Crystal; Symmetry; Functional; Log moment slope with log volume; Hydrostatic bulk modulus [GPa]; lab value
ThMn12-type YFe12; I4/mmm; r2SCAN; 0.57; 135; -
Mn6Mg4KO15; Im-3m; r2SCAN+U; 0.31; 126; -
Ba3O; Cmme; r2SCAN+rVV10; -0.15; 9.0; -
AgBiCuO4; Imma; r2SCAN; 0.05; 102; -
In4YBa3; P4/mmm; r2SCAN; 5.51; 30.7; -
NiFe3P8; P2/m; r2SCAN; 2.37; 167; -
Co2FeB; Pnma; r2SCAN; 0.71; 233; -
PtPd5Fe6; Immm; r2SCAN; 0.33; 184; -
GeVO2; C2/m; r2SCAN+U; 0.30; 128; -
IrPdMnO6; P-31c; r2SCAN+U; 1.22; 101; -
Mn3MoV2B4; Amm2; r2SCAN; 2.38; 228; -
Cu2AgSiS4; I-42m; r2SCAN; 8.44; 79.2; -
Rh3In2O8; C2/m; r2SCAN; 0.13; 170; -
GaFe5Ge2; I4/mmm; r2SCAN; 0.71; 135; -
SnCo3B; Pm-3m; r2SCAN; 1.49; 191; -
GaCo2Y2; C2/c; r2SCAN; 4.03; 81.7; -
Sc5Ti; Cmmm; r2SCAN; 0.10; 60.2; -
Zn5Pd4Ru; Pmmm; r2SCAN; 1.90; 166; -
Mn2FeSn; Imm2; r2SCAN; 0.76; 90.6; -
chromium tetraphosphide (CrP4); C2/m; r2SCAN; 1.59; 97.7; CrP4 (C2/c): bulk modulus = 132.3 GPa (powder, X-ray diffraction in a diamond anvil cell)
Cu2OF2; Ibam; r2SCAN; -0.01; 93.1; -
Au2Eu; Imma; r2SCAN; 0.01; 65.5; -
YbNiC2; Amm2; r2SCAN; -0.91; 130; -
Fe4V; I4/m; r2SCAN; 0.92; 166; -
MoWV14; Cmmm; r2SCAN; 11.1; 164; -
Ni4V3P4; Pm; r2SCAN; 2.72; 181; -
ZrCrSc2S6; R3; r2SCAN; 0.15; 85.6; -
Zn9Hf2La; R-3m; r2SCAN; 0.26; 101; -
Sc5InGa4; P4/mmm; r2SCAN; 2.26; 79.4; -
Ga5Ir4Co; P4/mmm; r2SCAN; 1.89; 229; -
VFeNiRh; Pmmm; r2SCAN; 1.38; 201; -
Pt4Fe3V2; C2/m; r2SCAN; 1.03; 202; -